Simulation summary

Experiment gives unstrained Si (4-layer polytype, P63/mmc) a highest zone-centre phonon of 516 cm⁻¹ (powder, Raman at room temperature). PET-OMAD-S (machine-learned potential) gives hexagonal diamond Si (space group P63/mmc) (+1% biaxial strain in the (10-10) plane) (remark: without LO-TO splitting) a highest-frequency Γ mode without LO–TO splitting of 493 cm^-1. PET-OMAD-S (machine-learned potential) predicts that rhombohedral Zn₅In (space group R32) (remark: without LO-TO splitting) has a highest-frequency Γ mode without LO–TO splitting of 185 cm^-1. PET-OMat-S (machine-learned potential) predicts that hexagonal TaNbC₂ (space group P6̄m2) (remark: without LO-TO splitting) has a highest-frequency Γ mode without LO–TO splitting of 652 cm^-1. DFT (PBE) predicts that Ti (space group P6/mmm) (at 4 GPa) (remark: without LO-TO splitting) has a highest-frequency Γ mode without LO–TO splitting of 227 cm^-1. Experimentally, KMgF3 (Pm-3m) has a highest zone-centre phonon of 498 cm⁻¹ (cubic perovskite, highest of three infrared-active f1u modes, infrared absorption). r2SCAN meta-GGA gives perovskite KMgF₃ (remark: without LO-TO splitting) a highest-frequency Γ mode without LO–TO splitting of 475 cm^-1. DFT (PBEsol) gives trigonal Ga₃AlN₄ (space group P3m1) (remark: without LO-TO splitting) a highest-frequency Γ mode without LO–TO splitting of 756 cm^-1. PET-MAD-S 1.6 (machine-learned potential) gives cubic perovskite BaMoO3 (space group Pm-3m) (remark: without LO-TO splitting) a highest-frequency Γ mode without LO–TO splitting of 515 cm^-1. In experiments on InSe (R3m), the highest zone-centre phonon is 225 cm⁻¹ (γ (3R), single crystal, A1 nonpolar mode, Raman scattering). PBE+D3(BJ) gives rhombohedral InSe (remark: without LO-TO splitting) a highest-frequency Γ mode without LO–TO splitting of 223 cm^-1.